## SrAg2Tl (space group Fm-3m, #225)
r2SCAN results
volume: 24.6 Å³/atom

## Li7BaCd (space group Amm2, #38)
r2SCAN results
volume: 25.3 Å³/atom

## SrBe2Si2 (space group I4/mmm, #139)
PBEsol results
volume: 15.8 Å³/atom

## TlPO2F2 (space group I41, #80)
r2SCAN results
volume: 17.3 Å³/atom

## KInCl3F (space group Pmmn, #59)
r2SCAN results
volume: 28.1 Å³/atom

## Hf2MoGe2 (space group P4/mbm)
r2SCAN results
volume: 17.3 Å³/atom

## CuAl8 (space group I4/mmm)
r2SCAN results
volume: 15.3 Å³/atom

## Tc6CoGe (space group P-6m2)
r2SCAN results
volume: 13.6 Å³/atom

## TiGe (space group Cmcm)
r2SCAN results
volume: 16.0 Å³/atom

## Cs2HgF4 (space group I4/mmm, #139)
r²SCAN+rVV10 results
volume: 21.8 Å³/atom

## CaRh3CdSn (space group P3m1, #156)
PBE results
volume: 17.6 Å³/atom

## Mg2Si (space group Pnma)
r2SCAN results
volume: 19.6 Å³/atom
experiment: Mg2Si (Fm-3m): volume 21.34 Å³/atom (diffraction)